Task: estimate the r2SCAN meta-GGA result for AcTiAsO$_{2}$ [Cmcm, orthorhombic] (remark: may be too low, without LO-TO splitting).
Answer: ω$_{max}$ 661 cm⁻¹

Task: estimate the r2SCAN+U result for BaCoV$_{2}$O$_{8}$ [P$\bar{3}$, trigonal].
Answer: ω$_{max}$ 949 cm⁻¹, phonon band centre 394 cm⁻¹, Debye temperature θ$_{D}$ from the average phonon frequency 756 K, maximum phonon gap width Δω$_{max}$ 147 cm⁻¹, E$_{ZPE}$ 73.3 meV atom⁻¹ and specific heat at constant volume at 298 K 0.512 J g⁻¹ K⁻¹

Task: estimate the r2SCAN meta-GGA result for Ca$_{4}$SiN$_{4}$ [P2$_{1}$/c, monoclinic].
Answer: ω$_{max}$ 808 cm⁻¹, frequency of the highest longitudinal optical (LO) mode at the Γ point 808 cm⁻¹, phonon band centre 359 cm⁻¹, Debye temperature θ$_{D}$ from the average phonon frequency 688 K, maximum phonon gap width Δω$_{max}$ 34 cm⁻¹ and E$_{ZPE}$ 66.7 meV atom⁻¹

Task: estimate the r2SCAN meta-GGA result for NaTiVS$_{4}$ [Cm, monoclinic] (remark: may be too low, without LO-TO splitting).
Answer: ω$_{max}$ 413 cm⁻¹

Task: estimate the r2SCAN meta-GGA result for Bi$_{2}$O$_{3}$ [P$\bar{4}$2$_{1}$c, tetragonal].
Answer: ω$_{max}$ 653 cm⁻¹, frequency of the highest longitudinal optical (LO) mode at the Γ point 646 cm⁻¹, phonon band centre 253 cm⁻¹, Debye temperature θ$_{D}$ from the average phonon frequency 486 K, maximum phonon gap width Δω$_{max}$ 11 cm⁻¹ and E$_{ZPE}$ 47.1 meV atom⁻¹
In the lab, Bi2O3 (α, P21/c) shows a Debye temperature of 316 K.

Q: What does r2SCAN meta-GGA give for Nd$_{4}$Cu$_{2}$O$_{7}$ [C2/m, monoclinic]?
A: The ω$_{max}$ is 669 cm⁻¹, the frequency of the highest longitudinal optical (LO) mode at the Γ point is 659 cm⁻¹, the phonon band centre is 274 cm⁻¹, the Debye temperature θ$_{D}$ from the average phonon frequency is 526 K, the maximum phonon gap width Δω$_{max}$ is 0 cm⁻¹ and the E$_{ZPE}$ is 51.0 meV atom⁻¹.

Q: What does r2SCAN meta-GGA give for Ba(NO$_{3}$)Cl [Pnma, orthorhombic]?
A: The ω$_{max}$ is 1467 cm⁻¹, the frequency of the highest longitudinal optical (LO) mode at the Γ point is 1467 cm⁻¹, the phonon band centre is 428 cm⁻¹, the Debye temperature θ$_{D}$ from the average phonon frequency is 821 K, the maximum phonon gap width Δω$_{max}$ is 487 cm⁻¹ and the E$_{ZPE}$ is 79.6 meV atom⁻¹.

Q: What does r2SCAN+rVV10 give for CdSe [P6$_{3}$/m, hexagonal]?
A: The ω$_{max}$ is 228 cm⁻¹, the frequency of the highest longitudinal optical (LO) mode at the Γ point is 225 cm⁻¹, the phonon band centre is 118 cm⁻¹, the Debye temperature θ$_{D}$ from the average phonon frequency is 227 K, the maximum phonon gap width Δω$_{max}$ is 13 cm⁻¹ and the E$_{ZPE}$ is 22.0 meV atom⁻¹.
In the lab, CdSe (P63mc) shows a Debye temperature of 181 K. In the lab, CdSe (wurtzite, P63mc) shows a zone-centre LO phonon of 217 cm⁻¹.

Q: What does r2SCAN meta-GGA give for L10 TiGa?
A: The ω$_{max}$ is 331 cm⁻¹, the phonon band centre is 195 cm⁻¹, the Debye temperature θ$_{D}$ from the average phonon frequency is 375 K, the maximum phonon gap width Δω$_{max}$ is 0 cm⁻¹, the E$_{ZPE}$ is 36.3 meV atom⁻¹ and the specific heat at constant volume at 298 K is 0.392 J g⁻¹ K⁻¹.

Q: What does r2SCAN meta-GGA give for AlTa$_{2}$O$_{6}$ [P4$_{2}$/mnm, tetragonal]?
A: The ω$_{max}$ is 834 cm⁻¹, the phonon band centre is 398 cm⁻¹, the Debye temperature θ$_{D}$ from the average phonon frequency is 763 K, the maximum phonon gap width Δω$_{max}$ is 17 cm⁻¹, the E$_{ZPE}$ is 73.9 meV atom⁻¹ and the specific heat at constant volume at 298 K is 0.337 J g⁻¹ K⁻¹.

Q: What does r2SCAN meta-GGA give for sigma-Nb$_{2}$Al?
A: The ω$_{max}$ is 395 cm⁻¹, the phonon band centre is 210 cm⁻¹, the Debye temperature θ$_{D}$ from the average phonon frequency is 403 K, the maximum phonon gap width Δω$_{max}$ is 22 cm⁻¹, the E$_{ZPE}$ is 39.1 meV atom⁻¹ and the specific heat at constant volume at 298 K is 0.320 J g⁻¹ K⁻¹.

Q: What does r2SCAN meta-GGA give for Ca$_{3}$(BO$_{3}$)P [P6$_{3}$/mmc, hexagonal]?
A: The ω$_{max}$ is 1373 cm⁻¹, the frequency of the highest longitudinal optical (LO) mode at the Γ point is 1353 cm⁻¹, the phonon band centre is 391 cm⁻¹, the Debye temperature θ$_{D}$ from the average phonon frequency is 750 K, the maximum phonon gap width Δω$_{max}$ is 299 cm⁻¹ and the E$_{ZPE}$ is 72.7 meV atom⁻¹.

Task: estimate the r2SCAN meta-GGA result for SrTa$_{4}$O$_{11}$ [P6$_{3}$22, hexagonal].
Answer: ω$_{max}$ 908 cm⁻¹, phonon band centre 371 cm⁻¹, Debye temperature θ$_{D}$ from the average phonon frequency 712 K, maximum phonon gap width Δω$_{max}$ 30 cm⁻¹, E$_{ZPE}$ 69.0 meV atom⁻¹ and specific heat at constant volume at 298 K 0.304 J g⁻¹ K⁻¹

Q: What does r2SCAN+U give for V$_{2}$P$_{5}$O$_{16}$ [P2/c, monoclinic] (remark: has imaginary modes; may be too low, without LO-TO splitting)?
A: The ω$_{max}$ is 1201 cm⁻¹.

Task: estimate the r2SCAN meta-GGA result for LiBiF$_{6}$ [R$\bar{3}$, rhombohedral].
Answer: ω$_{max}$ 601 cm⁻¹, frequency of the highest longitudinal optical (LO) mode at the Γ point 601 cm⁻¹, phonon band centre 276 cm⁻¹, Debye temperature θ$_{D}$ from the average phonon frequency 530 K, maximum phonon gap width Δω$_{max}$ 106 cm⁻¹ and E$_{ZPE}$ 51.4 meV atom⁻¹

Task: estimate the r2SCAN meta-GGA result for CuMn$_{3}$Sn$_{2}$S$_{8}$ [R3m, rhombohedral].
Answer: ω$_{max}$ 353 cm⁻¹, phonon band centre 189 cm⁻¹, Debye temperature θ$_{D}$ from the average phonon frequency 363 K, maximum phonon gap width Δω$_{max}$ 0 cm⁻¹, E$_{ZPE}$ 35.2 meV atom⁻¹ and specific heat at constant volume at 298 K 0.446 J g⁻¹ K⁻¹

Task: estimate the r2SCAN meta-GGA result for GeV$_{4}$Te$_{4}$S$_{4}$ [F$\bar{4}$3m, cubic] (remark: may be too low, without LO-TO splitting).
Answer: ω$_{max}$ 408 cm⁻¹

Q: What does r2SCAN+rVV10 give for Ag(AsF$_{6}$)$_{2}$ [P$\bar{1}$, triclinic]?
A: The ω$_{max}$ is 781 cm⁻¹, the frequency of the highest longitudinal optical (LO) mode at the Γ point is 781 cm⁻¹, the phonon band centre is 337 cm⁻¹, the Debye temperature θ$_{D}$ from the average phonon frequency is 646 K, the maximum phonon gap width Δω$_{max}$ is 83 cm⁻¹ and the E$_{ZPE}$ is 62.6 meV atom⁻¹.

Task: estimate the r2SCAN meta-GGA result for monoclinic double perovskite Sr$_{2}$InNbO$_{6}$.
Answer: ω$_{max}$ 792 cm⁻¹, phonon band centre 306 cm⁻¹, Debye temperature θ$_{D}$ from the average phonon frequency 586 K, maximum phonon gap width Δω$_{max}$ 109 cm⁻¹, E$_{ZPE}$ 56.8 meV atom⁻¹ and specific heat at constant volume at 298 K 0.424 J g⁻¹ K⁻¹

Q: What does r2SCAN meta-GGA give for Ca$_{2}$RuO$_{4}$ [P2$_{1}$/c, monoclinic] (remark: may be too low, without LO-TO splitting)?
A: The ω$_{max}$ is 682 cm⁻¹.

Task: estimate the r2SCAN+rVV10 result for CuGa$_{3}$As$_{2}$Te$_{2}$ [P$\bar{4}$m2, tetragonal].
Answer: ω$_{max}$ 272 cm⁻¹, frequency of the highest longitudinal optical (LO) mode at the Γ point 271 cm⁻¹, phonon band centre 158 cm⁻¹, Debye temperature θ$_{D}$ from the average phonon frequency 303 K, maximum phonon gap width Δω$_{max}$ 0 cm⁻¹ and E$_{ZPE}$ 29.4 meV atom⁻¹

Task: estimate the r2SCAN+U result for BaTb$_{2}$NiO$_{5}$ [Immm, orthorhombic].
Answer: ω$_{max}$ 791 cm⁻¹, frequency of the highest longitudinal optical (LO) mode at the Γ point 791 cm⁻¹, phonon band centre 277 cm⁻¹, Debye temperature θ$_{D}$ from the average phonon frequency 531 K, maximum phonon gap width Δω$_{max}$ 144 cm⁻¹ and E$_{ZPE}$ 51.5 meV atom⁻¹

Q: What does r2SCAN meta-GGA give for Li$_{3}$VO$_{4}$·6H$_{2}$O [R3, rhombohedral]?
A: The ω$_{max}$ is 3289 cm⁻¹, the frequency of the highest longitudinal optical (LO) mode at the Γ point is 3259 cm⁻¹, the phonon band centre is 988 cm⁻¹, the Debye temperature θ$_{D}$ from the average phonon frequency is 1896 K, the maximum phonon gap width Δω$_{max}$ is 1273 cm⁻¹ and the E$_{ZPE}$ is 183.8 meV atom⁻¹.

Task: estimate the r2SCAN meta-GGA result for Ag$_{2}$GeS$_{3}$ [Imm2, orthorhombic] (remark: may be too low, without LO-TO splitting).
Answer: ω$_{max}$ 441 cm⁻¹

Task: estimate the r2SCAN meta-GGA result for c-BAs.
Answer: ω$_{max}$ 737 cm⁻¹, frequency of the highest longitudinal optical (LO) mode at the Γ point 699 cm⁻¹, phonon band centre 439 cm⁻¹, Debye temperature θ$_{D}$ from the average phonon frequency 843 K, maximum phonon gap width Δω$_{max}$ 296 cm⁻¹ and E$_{ZPE}$ 81.7 meV atom⁻¹
Measurements on it find a zone-centre LO phonon of 714 cm⁻¹ (zinc blende, Raman scattering) and a Debye temperature of 668 K (single crystal, calorimetric, low-temperature heat capacity).

Q: What does r2SCAN+U give for CuMnO$_{3}$F [Imma, orthorhombic] (remark: has imaginary modes; may be too low, without LO-TO splitting)?
A: The ω$_{max}$ is 746 cm⁻¹.

Task: estimate the r2SCAN+U result for BaNiNpO$_{6}$ [C2, monoclinic].
Answer: ω$_{max}$ 706 cm⁻¹, frequency of the highest longitudinal optical (LO) mode at the Γ point 706 cm⁻¹, phonon band centre 314 cm⁻¹, Debye temperature θ$_{D}$ from the average phonon frequency 602 K, maximum phonon gap width Δω$_{max}$ 23 cm⁻¹ and E$_{ZPE}$ 58.3 meV atom⁻¹

Q: What does r2SCAN+rVV10 give for Rb2CoS2 [Ibam]?
A: The ω$_{max}$ is 319 cm⁻¹, the frequency of the highest longitudinal optical (LO) mode at the Γ point is 319 cm⁻¹, the phonon band centre is 146 cm⁻¹, the Debye temperature θ$_{D}$ from the average phonon frequency is 280 K, the maximum phonon gap width Δω$_{max}$ is 77 cm⁻¹ and the E$_{ZPE}$ is 27.2 meV atom⁻¹.

Q: What does r2SCAN meta-GGA give for half-Heusler ThPtSn?
A: The ω$_{max}$ is 160 cm⁻¹, the frequency of the highest longitudinal optical (LO) mode at the Γ point is 143 cm⁻¹, the phonon band centre is 105 cm⁻¹, the Debye temperature θ$_{D}$ from the average phonon frequency is 201 K, the maximum phonon gap width Δω$_{max}$ is 0 cm⁻¹ and the E$_{ZPE}$ is 19.5 meV atom⁻¹.

Q: What does r2SCAN meta-GGA give for CuInSeS [Cc, monoclinic] (remark: may be too low, without LO-TO splitting)?
A: The ω$_{max}$ is 311 cm⁻¹.

Q: What does r2SCAN+rVV10 give for CdMoTeO$_{6}$ [P$\bar{4}$2$_{1}$m, tetragonal]?
A: The ω$_{max}$ is 974 cm⁻¹, the frequency of the highest longitudinal optical (LO) mode at the Γ point is 974 cm⁻¹, the phonon band centre is 349 cm⁻¹, the Debye temperature θ$_{D}$ from the average phonon frequency is 669 K, the maximum phonon gap width Δω$_{max}$ is 109 cm⁻¹ and the E$_{ZPE}$ is 64.9 meV atom⁻¹.

Task: estimate the r2SCAN+rVV10 result for MgGa$_{2}$Te$_{4}$ [I$\bar{4}$2m, tetragonal].
Answer: ω$_{max}$ 273 cm⁻¹, frequency of the highest longitudinal optical (LO) mode at the Γ point 273 cm⁻¹, phonon band centre 137 cm⁻¹, Debye temperature θ$_{D}$ from the average phonon frequency 263 K, maximum phonon gap width Δω$_{max}$ 38 cm⁻¹ and E$_{ZPE}$ 25.5 meV atom⁻¹